compound & space group & theory & remark & result & experiment \\
\hline
orthorhombic PaBrCl₄ & Pnnm, #58 & r2SCAN+rVV10 & - & V/N 35.9 A^3/atom & - \\
tetragonal iron diantimonide (FeSb₂) & I4/mcm, #140 & r2SCAN & metallic, and in good metals electrons carry most of the heat & ratio of bulk to shear moduli (K/G) 2.72; longitudinal sound velocity v_L 3.82 km/s; transverse wave speed c_T 1.90 km/s; Debye velocity 2.13 km/s; Debye temp. 231 K; minimum lattice thermal conductivity 0.56 W/m-K & FeSb2 (Pnnm): mean speed of sound 3.05 km/s (powder, 50 K), Debye temperature 327 K \\